DFT results

crystal; symmetry; system; method; remark; result; experimental value
B19 IrW; -; ε_biax = +0.8% in the (001) plane; TM; -; "electronic DOS in a window of about ±0.2 eV centered on the Fermi energy 0.610 states/eV per atom; avg. Fermi velocity vF 5.771 10⁵ m/s; strain energy Es 4.259 meV/atom; mean in-plane stress σ∥ (positive = tensile) 5.990 GPa"; -
Ga4Mn; Pnnm, No. 58; -; DFT (r2SCAN); "not the ground state; doubtful: it relaxed to a cell whose proportions differ from the given one's by over 8%"; "electronic DOS in a window of about ±0.2 eV centered on the Fermi energy 0.303 states/eV per atom; near-EF spin polarization -4.63 %; highest spin magnetic moment among all atomic sites 4.030 μ_B"; Ga4Mn (Im-3m): ordered moment = 0.8 μB (for Mn, at 1.5 K, by neutron powder diffraction, on a polycrystal)
Ru4Mo3W; P-6m2, No. 187; -; HISS; -; electronic DOS in a window of about ±0.2 eV centered on the Fermi energy 0.597 states/eV per atom; -
W3Ti; P4/mmm; -; DFT (PBEsol); -; "electronic DOS in a window of about ±0.2 eV centered on the Fermi energy 0.874 states/eV per atom; avg. Fermi velocity vF 5.081 10⁵ m/s; Hill shear modulus 86.26 GPa; VRH-averaged elastic modulus E 233.6 GPa; elastic stiffness c11 372.8 GPa; elastic stiffness c12 214.5 GPa"; -
Ga2ScLa; P4/mmm, No. 123; -; mBEEF; -; "electronic DOS in a window of about ±0.2 eV centered on the Fermi energy 0.586 states/eV per atom; avg. Fermi velocity vF 3.991 10⁵ m/s"; -
AuPdYMg; F-43m, No. 216; -; DFT (r2SCAN); -; "electronic DOS in a window of about ±0.2 eV centered on the Fermi energy 0.555 states/eV per atom; avg. Fermi velocity vF 7.037 10⁵ m/s; orientationally averaged unscreened plasma frequency 6.532 eV; direction-averaged ρλ 9.058 10⁻¹⁶ Ω m²"; -
Cu2Mg2Ba; I4/mmm, No. 139; +1.5% strain along [001], no Poisson relaxation; DFT (LDA); -; "electronic DOS in a window of about ±0.2 eV centered on the Fermi energy 0.559 states/eV per atom; strain energy Es 0.916 meV/atom; uniaxial stress σ (positive in tension) 0.960 GPa"; -
InAu2Mg3; P4/mmm, No. 123; -; DFT (PBEsol); -; electronic DOS in a window of about ±0.2 eV centered on the Fermi energy 0.274 states/eV per atom; -